DFT results

According to r2SCAN+rVV10, TaF3 [P-1] has a largest atomic magnetic moment of 0.33 Bohr magnetons and a net magnetization of 0.00 T.
According to r2SCAN+U+rVV10, MoTiI₂Cl₄ [C2] has a largest atomic magnetic moment of 2.19 Bohr magnetons and a net magnetization of 0.00 T.
At the DFT (PBE) level, TiVO3 [R3c] shows a largest atomic magnetic moment of 1.48 Bohr magnetons, a net magnetization of 0.00 T and an energy advantage of parallel spin alignment over the best alternative arrangement of -169 meV per magnetic atom.
At the r2SCAN+U level, CoCrO₄ (cobalt chromium oxide) [Cmcm] shows a largest atomic magnetic moment of 2.58 Bohr magnetons, a net magnetization of 0.00 T and an energy advantage of parallel spin alignment over the best alternative arrangement of -5 meV per magnetic atom.
According to DFT (PBE), Ba2Cr4SiAs3 [P4mm] has a largest atomic magnetic moment of 2.51 Bohr magnetons, a net magnetization of 0.00 T, an abs((N_↑ − N_↓)/(N_↑ + N_↓)) at E_F of 0.0 % and an energy advantage of parallel spin alignment over the best alternative arrangement of -70 meV per magnetic atom.
At the r2SCAN+U level, CrCa₂SbO₆ [R3] shows a largest atomic magnetic moment of 2.46 Bohr magnetons, a net magnetization of 0.00 T and an energy advantage of parallel spin alignment over the best alternative arrangement of -2 meV per magnetic atom. Measurements on CrCa2SbO6 (P21/c) find an ordered moment of 2.564 μB (for Cr, 2 K, neutron powder diffraction) and a saturation moment per atom of 0.236 μB (powder, 5 K, magnetometry).
At the r2SCAN+U level, SmMoO4 [C2/c] (remark: 4f moments left out) shows a largest atomic magnetic moment of 0.49 Bohr magnetons, a net magnetization of 0.00 T and an energy advantage of parallel spin alignment over the best alternative arrangement of -14.3 meV per magnetic atom.
According to DFT (r2SCAN), Sr₂MnPdO₅ (strontium manganese palladium oxide) [P4/mmm] has a largest atomic magnetic moment of 2.39 Bohr magnetons, a net magnetization of 0.00 T, an abs((N_↑ − N_↓)/(N_↑ + N_↓)) at E_F of 0.0 % and an energy advantage of parallel spin alignment over the best alternative arrangement of -47 meV per magnetic atom.
At the DFT (PBE) level, KCeZn4Ge4 [Cmmm] shows a largest atomic magnetic moment of 0.96 Bohr magnetons, a net magnetization of 0.00 T, an abs((N_↑ − N_↓)/(N_↑ + N_↓)) at E_F of 0.0 % and an energy advantage of parallel spin alignment over the best alternative arrangement of -1 meV per magnetic atom.
At the DFT (r2SCAN) level, Na₄AgHgF₈ (sodium silver mercury fluoride) [I4/mmm] shows a largest atomic magnetic moment of 0.47 Bohr magnetons, a net magnetization of 0.00 T and an energy advantage of parallel spin alignment over the best alternative arrangement of -42 meV per magnetic atom.
At the DFT (r2SCAN) level, CuFeVS₄ (copper iron vanadium sulfide) [P4̄2c] shows a largest atomic magnetic moment of 3.19 Bohr magnetons, a net magnetization of 0.00 T and an energy advantage of parallel spin alignment over the best alternative arrangement of -29.8 meV per magnetic atom.
At the r2SCAN+rVV10 level, O'3-NiNaO₂ (remark: the magnetic order is undecided) shows a largest atomic magnetic moment of 0.83 Bohr magnetons, a net magnetization of 0.30 T and an energy advantage of parallel spin alignment over the best alternative arrangement of 0.0 meV per magnetic atom. Experimentally, it has an ordered moment of 1 μB (monoclinic Jahn-Teller distorted layered structure, powder, for Ni, neutron diffraction).